First-principles data

* Mg2CoCuO6 (R3), on the lattice of Mg2IrCuO6: HSE06 (remark: doubtful) net moment 0.00 μB/atom
* Fe13Ge3 (Pm-3m), under uniaxial strain of +0.75% in the [110] direction: HSEsol net moment 2.29 μB/atom
* NaMoTl2F6 (Fm-3m): PBEsol net moment 0.30 μB/atom
* Fe3Co3Pt2 (Fmmm), -2.25% biaxial strain parallel to (010), zero out-of-plane strain: HSE06 (remark: doubtful: the cells may be in different spin or electronic states, so their differences needn't come from the stated change) net moment 1.93 μB/atom
* LaTi2FeO6 (R3): PBEsol net moment 0.30 μB/atom
* Ba2FePtO6 (Fm-3m): HSE06 net moment 0.60 μB/atom
* In2CuVS4 (Amm2): TASK net moment 0.25 μB/atom
* FeCoPt2Ni2 (P-6m2), at 2 GPa: r²SCAN net moment 1.23 μB/atom
* NaFeH3 (P6_3/mmc), ↑↑↓↓ spin order: MGGAC net moment 0.00 μB/atom
* NpPd2Si2 (I4/mmm): r2SCAN-L (remark: not the ground state) net moment 0.76 μB/atom
* Ti2ZrMoTe8 (P2/m): LDA net moment 0.00 μB/atom
* rutile MoO2 (P4_2/mnm): HSE12 (remark: doubtful: the cells may differ in a second way, such as a distortion that only some of them made, so their differences needn't come from the stated change) net moment 0.67 μB/atom
* Sr2RuMnO6 (I4/m): mBEEF (remark: not the ground state; doubtful: the run may have ended in a false, metastable or unconverged electronic or spin state) net moment 0.31 μB/atom
* Tl4MoS4 (P-43m): LDA (remark: doubtful) net moment 0.00 μB/atom
* Ca3CoO (Pm-3m): r2SCAN+SOC (remark: doubtful) net moment 0.15 μB/atom
* CrMo4Ni (P3m1): vdW-DF2 net moment 0.12 μB/atom
* YV2O6 (P-31m): r²SCAN net moment 0.11 μB/atom
* Ni8Zn (I4/mmm): PBEsol net moment 0.41 μB/atom
* Co2NiRuAl4 (Pmm2): PBEsol net moment 0.03 μB/atom
* BaNiS2O8 (R-3), with the lattice vectors of BaNiSe2O8: LDA net moment 0.17 μB/atom
* NbMoRuCo (F-43m), -2.4% uniaxial strain along [111]: AM05 net moment 0.12 μB/atom
* MnB (Cmcm), +1% biaxial strain parallel to (001): HSE06 net moment 1.28 μB/atom; vs experiment: unstrained MnB (Cmcm): saturation moment per atom 0.77 μB (10 K, vibrating-sample magnetometry)
* VTe2 (R3m), external pressure of 0.5 GPa: HSE06+D3(BJ) net moment 0.34 μB/atom
* hcp Ni (P6_3/mmc): LDA (VWN) net moment 0.59 μB/atom; vs experiment: Ni (Fm-3m): saturation moment per atom 0.606 μB (at absolute zero)